compound	space group	case	method	remark	result	observed
BiTeI	-	sheet	DFT-r2SCAN	-	theoretical smallest direct gap 2.188 eV	-
Hg₂SeTe	P3m1	-	MACE-MPA-0 (machine-learned potential)	-	volume 34.1 Å³ per atom	-
GaAlNP	P3m1	-	PET-OMAD-S+D3(BJ) (machine-learned potential)	-	shear modulus (Hill average) 52.15 GPa; Young's modulus (Hill average) 136.7 GPa; elastic constant C11 187.4 GPa; elastic constant C12 79.68 GPa; elastic constant C13 78.39 GPa; elastic constant C33 239.6 GPa	-
LiAgNb₂O₆	R3	-	DFT-PBE	-	volume 12.7 Å³ per atom	-
Si2CGe	Pmn21	+1.5% biaxial strain in the (001) plane	DFT-PBEsol	-	lattice constant a 3.429 Å; lattice constant b 7.284 Å; lattice constant c 4.814 Å; density 3.890 g/cm³; mean distance to the nearest neighbour 2.027 Å; shortest distance from C to its first shell of neighbours 1.922 Å	-
Fe₄Ni	Fmmm	-	EAM (force field)	without LO-TO splitting	top optical phonon 302 cm⁻¹	-
Mg₂CdZnO₄	Pm	-	DFT-HSE06	-	theoretical smallest direct gap 2.708 eV	-
SrTiO₃	Imma	uniaxial strain ε = -1.5% along [100]	RPBE	-	volume 12.4 Å³ per atom	unstrained SrTiO3 (Pm-3m): volume 11.91 Å³/atom (diffraction)
Mo2Ga5	P4/mbm	-	DFT-PBE	-	volume 16.3 Å³ per atom	-
Ge₂COS	Cc	biaxial ε∥ = +0.75%, (001) plane	MACE-MPA-0 (machine-learned potential)	-	energy relative to the unstrained cell 0.572 meV/atom; mean in-plane stress, positive in tension 0.667 GPa	-
Re₂CoSi	F4̄3m	-	DFT-PBE	-	lowest optical phonon at the zone centre (negative if imaginary) 160.8 cm⁻¹	-
HgZnI₄	-	sheet	PBE+D3(BJ)	-	theoretical band gap 2.06 eV	-
Hf₂Te₃S₃	-	sheet, both in-plane lattice constants changed by +1%	DFT-r2SCAN	doubtful: the gap is so narrow that the bands may be crossed or inverted	theoretical band gap 0.13 eV	-
Ru2Nb3N5	R-3m	-	DFT-r2SCAN	-	volume 10.3 Å³ per atom	-
BN	-	sheet	r²SCAN+SOC	-	electron affinity 0.80 eV	-
ilmenite-type MgSiO₃	-	-	PET-MAD-S 1.6 (machine-learned potential)	-	bulk modulus 201 GPa	bulk modulus 210 GPa (akimotoite, isothermal, from P-V-T fit)